DFT results

WC predicts that A15 V3Ir [Pm-3n] has a theoretical band gap of 0.00 eV. As measured, it has a band gap of 0 eV (A15, a metal, no gap).
GW (G0W0 from r²SCAN) gives chalcopyrite MgSiAs₂ (applied [100]–[001] shear of +0.75%) a theoretical band gap of 1.88 eV. Experimentally, unstrained MgSiAs2 (I-42d) has a band gap of 1.83 eV.
AM05 gives trigonal SiGeC₂ [P3m1] (external pressure of 8 GPa) a theoretical smallest direct gap of 3.163 eV.
SevenNet-0 (machine-learned potential) predicts that Heusler MnCo₂Ge (biaxially strained by +2% in the (111) plane) has a volume of 12.0 Å³/atom.
r²SCAN predicts that orthorhombic Fe₅Si [Cmmm] has a density of states within about 0.2 eV of the Fermi level of 0.565 states/eV per atom, a spin polarisation near the Fermi level of -17.67 % and a largest spin moment on one atom of 2.553 μB.
HSE predicts that hexagonal Zn₃S₂Se [P6₃mc] (external pressure of 2 GPa) has a theoretical smallest direct gap of 2.961 eV.
PBEsol+D3(BJ) gives orthorhombic Ba₂ZnO₃ [Immm] (+2% strain along [100], no Poisson relaxation) a hole mass (harmonic mean over directions) of 1.435 m_e, an energy relative to the unstrained cell of 2.724 meV/atom and a uniaxial stress, positive in tension of 2.522 GPa.
LDA+SOC predicts that tetragonal WCo₇ [I4/mmm] has a magnetic moment of 0.80 μB/atom.
r²SCAN predicts that orthorhombic AuCu₂GeTe₄ [Fmm2] has a lattice constant a of 8.582 Å, a lattice constant b of 8.584 Å, a lattice constant c of 11.90 Å, a density of 6.872 g/cm³ and a mean distance to the nearest neighbour of 2.582 Å.
evGW0@r²SCAN gives hexagonal SnZnTe₂ [P6₃mc] a theoretical smallest direct gap of 0.978 eV.
HISS predicts that orthorhombic ZnGaSnAs₃ [Imm2] has an electron effective mass of 0.06 m_e.
PET-OMat-S (machine-learned potential) predicts that BaMgAu2As2 [P-3m1] has a lowest optical phonon at the zone centre (negative if imaginary) of 34.82 cm⁻¹.
MACE-MPA-0 (machine-learned potential) predicts that cubic Y₆In₂N [Fm-3m] has a lowest optical phonon at the zone centre (negative if imaginary) of 42.88 cm⁻¹.
mTASK predicts that C2N2Te3 [Pnma] has a theoretical smallest direct gap of 2.416 eV.
DD-r²SCANH gives tetragonal CsTlVF₂Br₄ [I-4m2] a magnetic moment of 0.11 μB/atom.
PET-OMat-S (machine-learned potential) gives Fe12NiPd3 [Pm-3m] a longitudinal speed of sound in a polycrystal of 5.168 km/s, a transverse speed of sound in a polycrystal of 2.360 km/s and an elastic Debye temperature of 340.6 K.
r²SCAN gives MgGeAs2 [I-42d] an electron effective mass of 0.10 m_e.
mBEEF predicts that rutile VO₂ [P4₂/mnm] (applied [110]–[001] shear of +0.75%) has a density of states within about 0.2 eV of the Fermi level of 0.446 states/eV per atom, a spin polarisation near the Fermi level of 100 % and a largest spin moment on one atom of 1.186 μB.
BLYP gives anatase (TiO₂) (applied [001]–[100] shear of +3.38%) a hole mass (harmonic mean over directions) of 1.527 m_e, an energy relative to the unstrained cell of 2.158 meV/atom and a shear stress of 1.597 GPa. Measurements on unstrained TiO2 (anatase, I41/amd) find a hole mass of 0.8 m_e (298 K).
r²SCAN predicts that CaAuCd3 [I4mm] has a density of states within about 0.2 eV of the Fermi level of 0.463 states/eV per atom.
GGA-PBEsol gives tetragonal FePd₈ [I4/mmm] (magnetic moments reversed on every other (001) plane) a magnetic moment of 0.00 μB/atom.
vdW-DF-cx gives tetragonal Nb₆MoPd [I4/mmm] (biaxially strained by -1.5% in the (110) plane) a density of states within about 0.2 eV of the Fermi level of 0.796 states/eV per atom.
RPA@r²SCAN predicts that ZrTiNi2Si2 [P-4m2] has a formation energy of -0.72 eV/atom.
HSE gives CuAlSTe [Pmm2] a theoretical band gap of 1.16 eV.
RPA@PBEsol gives tetragonal Co₂WAl₂ [I4/mmm] (remark: doubtful: it includes the strain energy of another functional's geometry) a formation energy of 0.32 eV/atom.
HSE predicts that CsLiTeBr4Cl2 [C2] (at 4 GPa) has an electron effective mass of 0.83 m_e.
HSE gives CoGaAl [P42/mmc] (+3% uniaxial strain along [001], other dimensions held) a theoretical band gap of 0.00 eV.
r²SCAN+D3(BJ) predicts that trigonal Sr₃Ga₃Ge₂TaO₁₄ [P321] (ε_biax = +3% in the (0001) plane, all other strains zero) (remark: doubtful) has a hole mass (harmonic mean over directions) of 3.243 m_e.
rVV10 gives triclinic C₁₀H₂CuF₁₂O₄ [P-1] (external pressure of 3 GPa) a largest spin moment on one atom of 0.592 μB.
TPSSh predicts that orthorhombic BaNb₂O₆ [Pmma] (ε_biax = +1.6% in the (010) plane, all other strains zero) has a theoretical band gap of 2.71 eV. Measurements on unstrained BaNb2O6 (C2221) find a band gap of 3.77 eV (powder, diffuse reflectance).
r²SCAN gives a nanosheet of ZrReS₄ a theoretical band gap of 0.00 eV.
HSE predicts that LaAlTa2O8 [I-4] has a theoretical band gap of 4.65 eV.